Computed values

Crystal, Space group, System, experiment, Functional, Remark, Result
ZnTiAg2, Fm-3m, -, -, r2SCAN+SOC, -, electronic density of states near the Fermi level (within about 0.2 eV) 0.469 states/eV per atom; average electron speed at the Fermi level 4.361 10⁵ m/s
Re2N3F3, C2, -, -, r2SCAN meta-GGA, doubtful, electronic density of states near the Fermi level (within about 0.2 eV) 0.104 states/eV per atom
IrCu, P4/mmm, -, -, r2SCAN+rVV10, -, electronic density of states near the Fermi level (within about 0.2 eV) 1.466 states/eV per atom; average electron speed at the Fermi level 3.514 10⁵ m/s
Sr2ZrRuO6, I4/m, (001)-plane biaxial strain: -1.5%, -, r2SCAN+rVV10, "doubtful: the average over energy may be far from the value at the Fermi level itself, and can even change the other way", electronic density of states near the Fermi level (within about 0.2 eV) 0.274 states/eV per atom
Nb2VN3, Immm, under an applied pressure of 1.5 GPa, -, DFT (PBEsol), -, electronic density of states near the Fermi level (within about 0.2 eV) 0.594 states/eV per atom; degree of spin polarisation around E_F 17.43 %; maximum site-projected spin moment 0.869 μB
Pt4Pd, R-3m, "+1.6% biaxial strain in the (0001) plane, other dimensions held", -, SCAN, -, electronic density of states near the Fermi level (within about 0.2 eV) 1.794 states/eV per atom
Li2MgPb, Fm-3m, -, -, DFT (PBEsol), -, electronic density of states near the Fermi level (within about 0.2 eV) 0.245 states/eV per atom; average electron speed at the Fermi level 8.641 10⁵ m/s; direction-averaged ω_p 5.023 eV; (ρλ)_avg over directions 17.93 10⁻¹⁶ Ω m²
hcp Zn, P63/mmc, -, -, r2SCAN+D3(BJ), -, electronic density of states near the Fermi level (within about 0.2 eV) 0.171 states/eV per atom; average electron speed at the Fermi level 15.14 10⁵ m/s
1T-IrTe2, -, -, "plasma energy 4.84 eV (roughly, in the basal plane, at 300 K, by optical reflectance, on a single crystal), plasma energy 4.84 eV (single crystal, in the basal plane, 300 K, reflectance)", rev-vdW-DF2, -, electronic density of states near the Fermi level (within about 0.2 eV) 0.597 states/eV per atom; average electron speed at the Fermi level 5.708 10⁵ m/s; direction-averaged ω_p 4.990 eV; intraband plasma frequency ω_p (E ∥ ab) 5.422 eV; Drude ħω_p (c-axis component) 3.986 eV; (ρλ)_avg over directions 12.96 10⁻¹⁶ Ω m²
TaZr2C2N, P3m1, -, -, PW91, -, electronic density of states near the Fermi level (within about 0.2 eV) 0.302 states/eV per atom
Pt3Fe, Pm-3m, at the lattice parameters of Ni3Fe, -, DFT (PBE), -, electronic density of states near the Fermi level (within about 0.2 eV) 1.076 states/eV per atom; degree of spin polarisation around E_F -33.48 %; polycrystalline shear modulus in the Voigt-Reuss-Hill approximation 272.8 GPa; Young's modulus (Voigt–Reuss–Hill average) 735.6 GPa; C11 1031 GPa; C12 695.8 GPa
La2Au2SnAs, P-6m2, -3% biaxial strain in the (0001) plane, -, RPBE, -, electronic density of states near the Fermi level (within about 0.2 eV) 0.964 states/eV per atom